DFT results

compound & symmetry & case & theory & result & observed \\
\hline
Rh$_2$YGe$_2$ & I4/mmm, #139 & - & DFT-r2SCAN & magnetic moment 0.00 μB per atom & - \\
Ni6IrCu & I41/amd & - & DFT-r2SCAN & computed energy band gap 0.00 eV & - \\
HgTiB & Cmcm, #63 & - & DFT-PBE & volume per atom 14.5 Å^3/atom & - \\
CaCdGe & P63mc & - & DFT-PBE & volume per atom 23.9 Å^3/atom & - \\
VI$_3$ & P-1, #2 & - & r²SCAN+U+rVV10 & computed smallest direct gap 0.76 eV & - \\
AlMnNaAs$_2$ & Pmm2, #25 & - & DFT-r2SCAN & magnetic moment 0.00 μB per atom & - \\
V$_2$LiF$_5$ & I4$_1$/amd, #141 & - & r²SCAN+U & ρ 3.14 g cm⁻³; E$_{hull}$ (compound itself excluded from the hull) 90 meV atom⁻¹ & - \\
WNiIr & P21/m & - & DFT-r2SCAN & formation energy -0.10 eV/atom & - \\
AlPdOsSc & F-43m, #216 & - & DFT-r2SCAN & bulk modulus 177 GPa & - \\
AuPtRbS$_2$ & C2/m, #12 & - & r²SCAN+rVV10 & volume per atom 24.4 Å^3/atom & - \\
antifluorite Na$_2$Se & Fm-3m, #225 & - & DFT-PBE & formation energy -1.07 eV/atom & formation enthalpy = -342 kJ/mol (298 K, thermochemical tables) \\
AgLuSrTe$_3$ & Cmcm, #63 & - & DFT-PBEsol & formation energy -1.15 eV/atom & - \\
BiBaCs & P6$_3$/mmc, #194 & - & PBEsol, at 300 K with vibrations & PBEsol volume at 300 K including vibrational effects 43.11 Å^3/atom & - \\
CuAc$_2$O$_4$ & I4/mmm, #139 & double counting: following, kelvin: 600 & PBEsol+DMFT at 600 K, paramagnetic & DMFT bandgap E$_g$ in the PM phase 0.0 eV; DFT+DMFT mass enhancement factor 1.0; electronic specific heat coefficient γ per formula unit from dynamical mean-field theory 11.1 mJ/(mol K²); maximum single-axis long-lived local moment of the paramagnetic phase from DMFT 0.0 Bohr magnetons; maximum instantaneous local moment along a single axis (DMFT) 0.46 Bohr magnetons & - \\
Bi$_3$NaCs$_2$ & P6$_3$/mmc, #194 & - & DFT-PBE & ρ 6.05 g cm⁻³; E$_{hull}$ (compound itself excluded from the hull) 24 meV atom⁻¹; crystal binding energy relative to isolated atoms 2.03 eV/atom; N(E$_F$) 0.15 per eV per atom & - \\
Co$_2$FeMn & Fm-3m, #225 & - & DFT-PBE & largest atomic magnetic moment 2.93 Bohr magnetons; spontaneous magnetization 2.24 T; abs(P(E$_F$)) 63 %; magnetic energy difference ΔE = E$_{other}$ − E$_{FM}$ (lowest-energy other order) 175 meV per magnetic atom & - \\